SrCd (Pm3̄m) by DFT (PBE) (remark: without LO-TO splitting) => highest optical phonon frequency at Γ 100 cm-1
Ge₂SiN₄ (Cc) by MACE-MPA-0 (machine-learned potential) => formation energy per atom -0.35 eV/atom
MnMgOS (Cm) by MACE-MPA-0 (machine-learned potential) => bulk modulus B 88 GPa
FePt₃ (P4/mmm), +1.6% [001] uniaxial strain by DFT (PBEsol) => V/N 14.4 A^3/atom; vs lab value: unstrained FePt3 (Pm-3m): volume 14.42 Å³/atom (diffraction)
Ca₂Cd₂SbAsI₂ (Fmm2) by PW91 => calculated min. direct gap 1.445 eV
GdFe4Zn4Al4 (I4/mmm) by PBE+U => net spin moment 0.04 μB per atom
HfNbGe4 (F222) by DFT (PBEsol) => DOS within ~0.2 eV of E_F 0.308 states/eV per atom
GaAl₂ (P3̄m1), (0001)-plane biaxial strain: +1.2% by PET-OMat-S (machine-learned potential) => strain energy 0.979 meV/atom, ⟨σ_∥⟩ (tension positive) 0.846 GPa
TiSi (Cmmm), -2.4% uniaxial strain along [001], other dimensions held by DFT (PBE) => avg. NN distance r_NN 2.601 Å, shortest Ti–neighbor distance in the first coordination shell 2.601 Å, longest Ti–neighbour distance in the first coordination sphere 2.814 Å
Zr₃S₄ (Cmmm), (100)-plane biaxial strain: -3% by DFT (PBE) (remark: doubtful) => strain energy 19.27 meV/atom
TaGeSi (I4mm), with the lattice vectors of MoGeSi by SCAN => DOS within ~0.2 eV of E_F 0.255 states/eV per atom, mean Fermi velocity ⟨v_F⟩ 8.306 10⁵ m/s
LuSc₅Ta₂O₁₄ (C2), (001)-plane biaxial strain: +3.6% by PET-MAD-S 1.6+D3(BJ) (machine-learned potential) => V/N 12.1 A^3/atom